Simulation summary

* monoclinic C11H18O3S2 [#5]: r2SCAN+rVV10 formation energy -0.2 eV per atom
* rhombohedral Y5Sc3S8 (yttrium scandium sulfide) [#166]: DFT-r2SCAN formation energy -2.2 eV per atom
* tetragonal AgMo2SbO8 [#82]: DFT-r2SCAN formation energy -1.7 eV per atom
* orthorhombic La2PdCuGe4 (lanthanum palladium copper germanide) [#38]: DFT-r2SCAN formation energy -0.8 eV per atom
* orthorhombic AgReO4 (silver rhenium oxide) [#31]: DFT-r2SCAN formation energy -1.4 eV per atom; vs experiment: AgReO4 (I41/a): formation enthalpy -736.4 kJ/mol, or -1.272 eV per atom
* monoclinic Ba-Ir-Au compound Ba7IrAu3 [#8]: DFT-r2SCAN formation energy -0.5 eV per atom
* tetragonal La2ScSnO (lanthanum scandium tin oxide) [#123]: DFT-r2SCAN formation energy -1.6 eV per atom
* TlPbFeF6 [P3]: r2SCAN+U formation energy -2.5 eV per atom
* monoclinic AgPSe3 [#12]: r2SCAN+rVV10 formation energy -0.1 eV per atom
* monoclinic CsTlZnI4 (cesium thallium zinc iodide) [#11]: r2SCAN+rVV10 formation energy -1.0 eV per atom
* SbTeSe3 [P21/m]: r2SCAN+rVV10 formation energy 0.0 eV per atom
* orthorhombic Sr-Ir-Ga-Al compound SrIrGa3Al [#51]: DFT-r2SCAN formation energy -0.6 eV per atom
* Cd2FePuO6 [R-3]: r2SCAN+U formation energy -2.0 eV per atom
* monoclinic Ni-Rh-Ga compound Ni2Rh6Ga [#15]: DFT-r2SCAN formation energy -0.1 eV per atom
* cubic Ti-Cu-Zn compound Ti2CuZn [#225]: DFT-r2SCAN formation energy -0.1 eV per atom
* Ca8MgPt2 [C2/m]: DFT-r2SCAN formation energy -0.4 eV per atom
* triclinic CuTi3Sn2(PO4)6 [#1]: r2SCAN+U formation energy -2.5 eV per atom
* triclinic SbS8Cl3 [#2]: r2SCAN+rVV10 formation energy -0.4 eV per atom
* orthorhombic Cr5B6 (chromium boride) [#65]: DFT-r2SCAN formation energy -0.4 eV per atom
* triclinic C6H12O12·2H2O [#2]: r2SCAN+rVV10 formation energy -0.9 eV per atom
* Ba6Pt2PI3 [C2/m]: r2SCAN+rVV10 formation energy -1.4 eV per atom
* triclinic CuC10N2H6Br6 [#2]: r2SCAN+rVV10 formation energy 0.0 eV per atom
* orthorhombic La3Fe2Cu2Si4 (lanthanum iron copper silicide) [#71]: DFT-r2SCAN formation energy -0.6 eV per atom
* tetragonal Nb-Mo-Ru compound Nb5Mo4Ru [#123]: DFT-r2SCAN formation energy -0.2 eV per atom